Calculated properties

HSE06 gives SrInBi2 [C2/m] a DOS within ~0.4 eV of E_F of 0.396 states/eV per atom. PET-MAD-S 1.6 (machine-learned potential) predicts that MgIn2S4 [I-4] has an atomic volume of 26 Å3/atom. In the lab, MgIn2S4 (Fd-3m) shows a volume of 21.80 Å³/atom (diffraction). SG4 gives Cd₃Mg₂S₄Se [R3m] a hole eff. mass (directional harmonic avg.) of 0.399 m_e. vdW-DF-cx gives CuSi₂P₃ [Imm2] a formation energy from the elements of -0.2 eV per atom. AM05 gives PdInBi intermetallic [P6₃mc] a DOS within ~0.2 eV of E_F of 0.490 states/eV per atom. PBEsol predicts that SrLiZn intermetallic [P4/nmm] has an incompressibility of 23 GPa. r2SCAN+SOC gives MgTiPtCu [F-43m] an atomic volume of 15 Å3/atom. PBEsol+DMFT gives TiCu4 [I4/m] a maximum dynamically screened moment of a d shell in the paramagnetic state of 0.230 μ_B, a max. d-shell μ_inst of 1.687 μ_B and a mass enhancement m*/m of 1.189. PET-OMat-S (machine-learned potential) predicts that Ga₂AlNAs₂ [I-4m2] has a shear modulus (VRH average) of 46.29 GPa, a Hill-averaged Young's modulus of 116.8 GPa, an elastic constant C11 of 158.5 GPa, an elastic constant C12 of 32.30 GPa, an elastic constant C13 of 58.57 GPa and an elastic constant C33 of 120.7 GPa. r2SCAN predicts that YGa intermetallic [Cmcm] (fixed YSi cell) has a frequency of the lowest Γ-point optical mode (negative values denote imaginary frequencies) of 103.6 1/cm. r2SCAN gives Sc₂TeSe [P-6m2] (+3% strain applied along the [0001] axis) a basal-plane ρλ of 23.89 10⁻¹⁶ Ω m², a ρ_0λ along c of 17.16 10⁻¹⁶ Ω m², a strain energy of 5.505 meV per atom and a uniaxial stress σ (positive in tension) of 2.549 GPa. MACE-MPA-0+D3(BJ) (machine-learned potential) predicts that ZnIn₂SiO₆ [R3] has an atomic volume of 11 Å3/atom.